Calculated properties

B2 TiRu; PBEsol; DOS within ~0.2 eV of E_F: 0.253 states/eV per atom; average Fermi velocity: 7.357 10⁵ m/s; isotropically averaged Drude plasma energy: 4.968 eV; ρ_0λ averaged over transport directions: 14.53 10⁻¹⁶ Ω m²
IrPtAg₂ (P4/mmm, No. 123); PBEsol; calculated density: 16.14 g/cm³; average nearest-neighbor distance ⟨d_NN⟩: 2.707 angstrom; lattice parameter a: 2.707 angstrom; c lattice constant: 8.465 angstrom; Ag-site bond length averaged over the 12 nearest neighbours: 2.805 angstrom
CaPbS₂ (P4/mmm, No. 123); PBEsol; bulk modulus K: 61 GPa
PdF₃ (R-3c, No. 167); PBEsol; DOS within ~0.2 eV of E_F: 0.701 states/eV per atom
hcp La (P6₃/mmc, No. 194), 2 GPa; PBE; V/N: 35.2 Å³/atom [experiment: La (Fm-3m) at ambient pressure: volume 37.30 Å³/atom (diffraction)]
Cs2NaInF6 (Fm-3m); HSE06@PBE; calculated E_g: 7.84 eV
ordered Cd₀.₅Hg₀.₅Te (R3m, No. 160); PW91; calculated E_g: 0.00 eV
w-AlN, +1.2% [1-100] uniaxial strain; PBEsol0; calculated smallest direct gap: 6.123 eV [experiment: unstrained AlN (wurtzite, P63mc): band gap 6.2 eV (298 K)]
BeZnS₂ (P3m1, No. 156), +2% [0001] uniaxial strain; GW (G₀W₀@PBE); calculated E_g: 4.26 eV
rock-salt CaS (Fm-3m, No. 225), ε_biax = -0.8% in the (111) plane; LDA; calculated smallest direct gap: 2.790 eV [experiment: unstrained CaS (NaCl structure, Fm-3m): smallest direct gap 5.34 eV (2 K, at X)]
YGaN₂ (P-4m2, No. 115), ε_biax = +0.75% in the (110) plane; LAK; V/N: 15.1 Å³/atom
Al2NP (R-3m); r2SCAN; lowest zone-center optical phonon frequency (negative if imaginary): 197.2 cm⁻¹
Y₂PS (P4/mmm, No. 123); revTPSS; DOS within ~0.4 eV of E_F: 0.299 states/eV per atom
rock-salt LiCl (Fm-3m); WC (remark: doubtful); hole effective mass (harmonic mean over directions): 1.108 mₑ
rock-salt ZnS; PBE+D3(BJ); E_form: -0.62 eV atom⁻¹ [experiment: ZnS (zinc blende, F-43m): formation enthalpy -203 kJ/mol (298 K)]
HfSiC₂ (P3m1, No. 156); PBEsol; Debye temperature derived from elastic moduli: 416.4 K
3R-CuInO₂; PBEsol (remark: without LO-TO splitting); highest optical phonon frequency at Γ: 656 cm⁻¹ [experiment: highest zone-centre phonon 678 cm⁻¹ (3-layer polytype, powder, Raman)]
beta-H₂CdO₂; PBE+D3(BJ); single-crystal elastic constant C33: 56.28 GPa; single-crystal elastic constant C44: 18.06 GPa; Hill-averaged Poisson ratio: 0.292
OsO₂ (P4₂/mnm, No. 136); PET-OMAD-S (machine-learned potential); V/N: 10.5 Å³/atom [experiment: volume 10.75 Å³/atom (diffraction)]
ordered CdSe₀.₅S₀.₅ (P-4m2, No. 115); HSE06 (remark: doubtful: it includes the strain energy of another functional's geometry); ΔH_mix relative to CdS (F-43m) and CdSe (F-43m): 5.991 meV atom⁻¹
BaAuSb (P63/mmc); PET-OMAD-S (machine-learned potential) (remark: without LO-TO splitting); highest optical phonon frequency at Γ: 140 cm⁻¹
B2 YZn (Pm-3m), -2% biaxial strain in the (001) plane; PBEsol (remark: doubtful); lattice strain perpendicular to the (001) planes: 2.176 %
SrMg₂N₂ (P-3m1, No. 164); LDA; hole effective mass (harmonic mean over directions): 0.437 mₑ
GaAl₂As₃ (I-4m2, No. 119); HSE06@PBE; calculated smallest direct gap: 2.007 eV